Calculated properties

[PBE+D3] CdCl2 (R-3m), +2% biaxial strain in the (0001) plane: strain energy = 4.172 meV atom⁻¹, average in-plane normal stress (+ tensile, − compressive) = 1.293 GPa
[PBE] monoclinic NaOH (P21/m), -3% uniaxial strain along [100] (remark: without LO-TO splitting): top zone-centre optical mode = 3720 cm-1
[PBEsol] NbTi3Si2Ge2 (Pmmm), +2.25% uniaxial deformation along [010]: V/N = 15.4 Å^3/atom
[PET-OMat-S (machine-learned potential)] MgCuPBr (P4/mmm) (remark: doubtful: the cell is unstable against strain in DFT): stiffness matrix element C11 = 63.16 GPa, stiffness matrix element C12 = 89.67 GPa, stiffness matrix element C13 = 42.33 GPa, stiffness matrix element C33 = 138.4 GPa, stiffness matrix element C44 = 30.00 GPa
[LDA] Cu4SnSb10 (R3m): wavenumber of the lowest-lying optical phonon at the Brillouin zone centre (negative if imaginary) = 10.09 cm-1
[PBEsol] InGaPSb (Pmm2): Voigt–Reuss–Hill shear modulus = 30.06 GPa, Young's modulus E in the Hill approximation = 76.80 GPa
[PBE] InAlO3 (R3c): crystal density = 5.981 g/cm³, mean nearest-neighbor separation = 1.950 Å, unit-cell parameter a = 5.197 Å, c-axis length = 13.52 Å, mean distance d_avg of the 6 nearest atoms from the Al site = 1.960 Å
[PET-OMat-S (machine-learned potential)] AlCu (P4/mmm) (remark: doubtful: it relaxed to a cell whose proportions differ from the given one's by over 8%): Voigt–Reuss–Hill shear modulus = 38.34 GPa, Young's modulus E in the Hill approximation = 103.2 GPa, stiffness matrix element C11 = 163.3 GPa, stiffness matrix element C12 = 99.22 GPa, stiffness matrix element C13 = 94.42 GPa, stiffness matrix element C33 = 119.5 GPa [measured: AlCu (body-centred orthorhombic): Young's modulus 138 GPa]
[PET-OMat-S (machine-learned potential)] Mo2HfCN2 (I4/mmm): V/N = 10.9 Å^3/atom
[PBE] cubic perovskite SrNbO3 (Pm-3m): V/N = 13.4 Å^3/atom [measured: SrNbO3 (Pnma): volume 13.07 Å³/atom (diffraction)]
[MACE-MPA-0 (machine-learned potential)] IrNi3Si8 (R-3m): wavenumber of the lowest-lying optical phonon at the Brillouin zone centre (negative if imaginary) = 53.72 cm-1
[r2SCAN] Li2TaNbO6 (C2) (remark: doubtful): hole effective mass mh* harmonically averaged over directions = 1.520 m₀